First-principles data

MgGeN2 (space group P3m1) was studied in MACE-MPA-0+D3(BJ) (machine-learned potential), where its Hill shear modulus equals 67.04 GPa, its Young's modulus (Voigt–Reuss–Hill average) equals 172.7 GPa, its elastic stiffness coefficient c11 equals 233.1 GPa, its elastic stiffness coefficient c12 equals 89.80 GPa, its elastic stiffness coefficient c13 equals 74.46 GPa and its elastic stiffness coefficient c33 equals 281.9 GPa.
ordered Sn0.5Si0.5O2 (space group Cmmm) (biaxially strained by -2% in the (001) plane) was studied in SCAN, where its cell volume per atom equals 10 A^3/atom.
GeSi2 (space group C2/m) (uniaxially strained by +3% along [100]) was studied in Tersoff (force field), where its cell volume per atom equals 21 A^3/atom.
GaAlO3 (space group R3c) (biaxially strained by -0.5% in the (0001) plane) was studied in PBE, where its reciprocal of the direction-averaged inverse hole effective mass equals 1.467 m0.
YInAlN3 (space group Imm2) (at 16 GPa) was studied in PET-OMAD-S (machine-learned potential), where its cell volume per atom equals 11 A^3/atom.
Within r2SCAN, Fe2CoNi (space group R-3m) (remark: doubtful: it includes the strain energy of another functional's geometry) is found to have a formation energy from the elements of 0.0 eV atom⁻¹.
ordered Ta0.5Nb0.5Ru3 (space group P4/mmm) (biaxially strained by -0.8% in the (001) plane) was studied in LDA (remark: doubtful), where its E(ε) − E(0) equals 2.418 meV atom⁻¹.
Within WC, ordered Mg0.5Zn0.5O (space group P-6m2) (biaxially strained by -1% in the (10-10) plane) is found to have an E(ε) − E(0) of 1.034 meV atom⁻¹ and an avg. in-plane stress (+ = tension) of -1.609 GPa.
Within AM05, InGaO3 (space group R3c) is found to have a cell volume per atom of 11 A^3/atom. Measurements on InGaO3 (P63/mmc) find a volume of 11.42 Å³/atom (diffraction).
Al6P3As2Sb (space group C2) ([010]–[001] shear strain: +3.6%) was studied in PBE+D3(BJ), where its CBM effective mass equals 0.29 m0.
α-NaAlO2 (uniaxially strained by +0.5% along [1-100]) was studied in PBE, where its theoretical Eg (direct) equals 4.732 eV.
Within rev-vdW-DF2, V2WMoSe8 (space group P-6m2) is found to have a formation energy from the elements of -0.7 eV atom⁻¹.
Within r2SCAN, GeSi2O6 (space group C222) (uniaxially strained by +0.5% along [001]) is found to have a maximum first-shell bond length around germanium of 1.727 Å and an average lateral strain of -0.216 %.
Within PBE, a sheet of Sn2GeMgO4 (uniaxial ε = +1.6% along the shortest lattice translation) is found to have a theoretical Eg (direct) of 2.443 eV.
HfMoCN (space group P3m1) was studied in PBEsol, where its D(E) averaged from about 0.2 eV below to about 0.2 eV above EF equals 0.353 states/eV per atom and its ⟨vF⟩ equals 3.610 10⁵ m/s.
Within bond-order (force field), ordered CdSe0.5Te0.5 (space group P3m1) (biaxially strained by -1.6% in the (0001) plane) (remark: without LO-TO splitting) is found to have a top zone-centre optical mode of 219 cm⁻¹.
Within PBEsol, Nb2SnO6 (space group P-3m1) (at 6 GPa) is found to have a cell volume per atom of 11 A^3/atom. In experiments on Nb2SnO6 (C2/c) at ambient pressure, the volume is 12.87 Å³/atom (diffraction).
Within PBEsol, InAlO3 (space group P63/mmc) is found to have a cell volume per atom of 11 A^3/atom.
Within PBEsol, TiO2 (space group P3221) is found to have a formation energy from the elements of -3.0 eV atom⁻¹. Experiment gives TiO2 (tetragonal (γ)) a formation enthalpy of -3.26 eV/atom (298 K).
Sr2HfZrO6 (space group P4/mmm) (at 6 GPa) was studied in LDA, where its cell volume per atom equals 13 A^3/atom.
WMoSSe3 (space group P3m1) (biaxially strained by +2% in the (0001) plane) was studied in PBE+D3(BJ), where its E(ε) − E(0) equals 10.87 meV atom⁻¹ and its avg. in-plane stress (+ = tension) equals 4.511 GPa.
Within mBJ, GaAlAsSb (space group P3m1) is found to have a CBM effective mass of 0.19 m0.
Within PBEsol, TaHfSi (space group P3212) is found to have a D(E) averaged from about 0.2 eV below to about 0.2 eV above EF of 0.689 states/eV per atom.
GeSi5 (space group P3m1) (cell parameters taken from SnSi5) was studied in PBEsol, where its theoretical bandgap equals 0.5 eV.